crystal  symmetry  case  method  atomic volume [Å³ per atom]  expt.
Sb<sub>2</sub>S<sub>7</sub>  P-1  -3% biaxial strain in the (001) plane  PET-MAD-S 1.6+D3(BJ) (machine-learned potential)  24.9  -
Ta5Al2C3  R-3m  -  DFT (r2SCAN)  13.7  -
Sr4CaZn  P4/mmm  -  DFT (PBEsol)  41.6  -
Cs<sub>6</sub>OSe<sub>2</sub>  P-3m1  -  DFT (r2SCAN)  38.9  -
Ga<sub>3</sub>Pd<sub>2</sub>  P6<sub>3</sub>/mmc  -  PET-OMat-S (machine-learned potential)  17.8  -
In  Im-3m  -  SCAN  26.1  In (I4/mmm): volume 25.49 Å³/atom (diffraction)
Cd<sub>4</sub>ZnS<sub>4</sub>Se  P1  -1.5% uniaxial strain along [010]  DFT (PBEsol)  24.1  -
C<sub>14</sub>H<sub>20</sub>CuF<sub>12</sub>N<sub>2</sub>O<sub>2</sub>  P2/c  at 1.5 GPa  SevenNet-l3i5+D3(BJ) (machine-learned potential)  8.4  C14H20CuF12N2O2 (P2/c) at ambient pressure: volume 10.31 Å³/atom (295 K, diffraction)